HSE06 hybrid DFT run on Bi4 O24 Sb1 Sr8 Ta3 in P-1 finished: theoretical band gap with spin-orbit coupling = 2.78 eV, density = 7.32 g/cm³, energy above competing phases = 34 meV/atom
derived from HSE06+D3 and from r²SCAN's bands fitted to HSE06's (with spin-orbit coupling) run on tetragonal AgI in P4/nmm finished: theoretical band gap with spin-orbit coupling = 1.94 eV; vs observed: AgI (cubic): band gap 2.8 eV
r²SCAN's bands with HSE06's correction to the gap (with spin-orbit coupling) run on Ga2 Mg1 Te4 in P-42m, temperature: 300, carriers: electrons, doping: 19 finished: theoretical band gap with spin-orbit coupling = 1.25 eV
derived from HSE06 and from r²SCAN's bands fitted to HSE06's (with spin-orbit coupling) run on O2 Te1 in P21/c, temperature: 300, bands: hse06, carriers: holes, doping: 19 finished: theoretical band gap with spin-orbit coupling = 3.43 eV; vs observed: O2 Te1 (α, P41212): optical gap 3.75 eV
HSE06 (with r²SCAN's spin-orbit coupling added) run on Ag3 Cs2 I7 in Pm, gap: HSE06, wavelength: 589, thickness: 500 finished: theoretical band gap with spin-orbit coupling = 1.32 eV, theoretical excess of the least direct gap over the band gap with spin-orbit coupling = 0.07 eV
derived from HSE06 and from r²SCAN's bands fitted to HSE06's (with spin-orbit coupling) run on Be4 S5 Zn1 in P21 finished: theoretical band gap with spin-orbit coupling = 4.76 eV
HSE06 (with r²SCAN's spin-orbit coupling added) run on W3P2Se6F6 in P321, gap: HSE06, wavelength: 589, thickness: 500 finished: theoretical band gap with spin-orbit coupling = 1.79 eV, theoretical excess of the least direct gap over the band gap with spin-orbit coupling = 0.00 eV
derived from HSE06 and from r²SCAN's bands fitted to HSE06's (with spin-orbit coupling) run on Ag1 Lu1 Te2 in P3m1, temperature: 300, bands: hse06, carriers: electrons, doping: 19 finished: theoretical band gap with spin-orbit coupling = 1.46 eV
derived from HSE06 and from r²SCAN's bands fitted to HSE06's (with spin-orbit coupling) run on hexagonal ZnS, temperature: 300, bands: hse06, carriers: holes, doping: 19 finished: theoretical band gap with spin-orbit coupling = 3.42 eV; vs observed: band gap 3.87 eV
derived from HSE06 and from r²SCAN's bands with HSE06's correction to the gap (with spin-orbit coupling) run on Pt2TeBr2 in I-4m2, temperature: 300, carriers: electrons, doping: 19 finished: theoretical band gap with spin-orbit coupling = 1.83 eV
r²SCAN's bands with HSE06's correction to the gap (with spin-orbit coupling) run on Al1 Br3 Ca1 Te1 in P3m1, temperature: 300, carriers: holes, doping: 19 finished: theoretical band gap with spin-orbit coupling = 3.25 eV
derived from HSE06 and from r²SCAN's bands fitted to HSE06's (with spin-orbit coupling) run on zinc-blende InP in F-43m, temperature: 300, bands: hse06, carriers: electrons, doping: 19 finished: theoretical band gap with spin-orbit coupling = 1.35 eV; vs observed: band gap 1.34 eV (zincblende, 300 K, direct)
derived from HSE06 and from r²SCAN's bands fitted to HSE06's (with spin-orbit coupling) run on Be2 Ge1 O4 in P21/c, temperature: 300, bands: hse06, carriers: electrons, doping: 19 finished: theoretical band gap with spin-orbit coupling = 6.41 eV
r²SCAN's bands with HSE06's correction to the gap (with spin-orbit coupling) run on Ho1 S2 Tl1 in R-3m, temperature: 300, carriers: holes, doping: 19 (remark: 4f levels left out) finished: theoretical band gap with spin-orbit coupling = 1.77 eV
derived from HSE06 and from r²SCAN's bands fitted to HSE06's (with spin-orbit coupling) run on Ga2 Se6 Zn3 in R3 finished: theoretical band gap with spin-orbit coupling = 2.13 eV
r²SCAN's bands with HSE06's correction to the gap (with spin-orbit coupling) run on BaPbSn2O6 in Imm2, temperature: 300, carriers: electrons, doping: 19 finished: theoretical band gap with spin-orbit coupling = 2.55 eV
r²SCAN's bands with HSE06's correction to the gap (with spin-orbit coupling) run on Cu3 K1 Na2 P2 in R-3m, temperature: 300, carriers: electrons, doping: 19 finished: theoretical band gap with spin-orbit coupling = 1.27 eV
derived from HSE06 and from r²SCAN's bands fitted to HSE06's (with spin-orbit coupling) run on Cu1 K1 S4 Y2 in Cmcm, temperature: 300, bands: hse06, carriers: holes, doping: 19 finished: theoretical band gap with spin-orbit coupling = 2.00 eV
r²SCAN's bands with HSE06+D3's correction to the gap (with spin-orbit coupling) run on Ca2 I2 Mg1 Te2 in R-3m, temperature: 300, carriers: holes, doping: 19 finished: theoretical band gap with spin-orbit coupling = 2.81 eV
derived from HSE06 and from r²SCAN's bands fitted to HSE06's (with spin-orbit coupling) run on sulvanite-type Cu3TaS4 in P-43m, temperature: 300, bands: hse06, carriers: electrons, doping: 19 finished: theoretical band gap with spin-orbit coupling = 2.93 eV; vs observed: optical gap 2.7 eV (at an unstated temperature, by optical absorption)
derived from HSE06 and from r²SCAN's bands fitted to HSE06's (with spin-orbit coupling) run on K1 N4 Ta1 W1 in I-4, temperature: 300, bands: hse06, carriers: holes, doping: 19 finished: theoretical band gap with spin-orbit coupling = 2.65 eV
derived from HSE06 and from r²SCAN's bands with HSE06's correction to the gap (with spin-orbit coupling) run on SmAgSe2 in P3m1, temperature: 300, carriers: holes, doping: 19 (remark: 4f levels left out) finished: theoretical band gap with spin-orbit coupling = 2.32 eV
HSE06 (with r²SCAN's spin-orbit coupling added) run on Ba7Be2O6Te3 in R-3m, gap: HSE06, wavelength: 589, thickness: 500 finished: theoretical band gap with spin-orbit coupling = 3.18 eV, theoretical excess of the least direct gap over the band gap with spin-orbit coupling = 0.18 eV
r²SCAN's bands with HSE06's correction to the gap (with spin-orbit coupling) run on Ruddlesden-Popper Ba2PbO4 in I4/mmm, temperature: 300, carriers: electrons, doping: 19 finished: theoretical band gap with spin-orbit coupling = 2.53 eV; vs observed: band gap 1.7 eV (tetragonal, powder)
derived from HSE06 and from r²SCAN's bands fitted to HSE06's (with spin-orbit coupling) run on K1 N2 Nb1 in Pna21 finished: theoretical band gap with spin-orbit coupling = 2.93 eV
derived from HSE06 and from r²SCAN's bands fitted to HSE06's (with spin-orbit coupling) run on Be2 S3 Zn1 in Cmc21 finished: theoretical band gap with spin-orbit coupling = 4.72 eV
HSE06 hybrid DFT run on C6 O18 Pb5 Sn1 in Cm finished: theoretical band gap with spin-orbit coupling = 3.92 eV
r²SCAN's bands with HSE06's correction to the gap (with spin-orbit coupling) run on SnGe2O6 in P-31m, temperature: 300, carriers: electrons, doping: 19 finished: theoretical band gap with spin-orbit coupling = 3.54 eV
r²SCAN's bands with HSE06's correction to the gap (with spin-orbit coupling) run on Au1 Cl1 in I41/amd finished: theoretical band gap with spin-orbit coupling = 1.97 eV
HSE06 (with r²SCAN's spin-orbit coupling added) run on F9 Hg6 P1 Te4 in I4/m, gap: HSE06, wavelength: 589, thickness: 500 finished: theoretical band gap with spin-orbit coupling = 3.14 eV, theoretical excess of the least direct gap over the band gap with spin-orbit coupling = 0.00 eV
r²SCAN's bands with HSE06's correction to the gap (with spin-orbit coupling) run on Ga1 Li1 O2 in I-42d, temperature: 300, carriers: electrons, doping: 19 finished: theoretical band gap with spin-orbit coupling = 5.07 eV; vs observed: Ga1 Li1 O2 (Pna21): band gap 5.6 eV (powder, optical band gap)
r²SCAN's bands with HSE06's correction to the gap (with spin-orbit coupling) run on KAgCl2 in P4/mmm, temperature: 300, carriers: holes, doping: 19 finished: theoretical band gap with spin-orbit coupling = 1.53 eV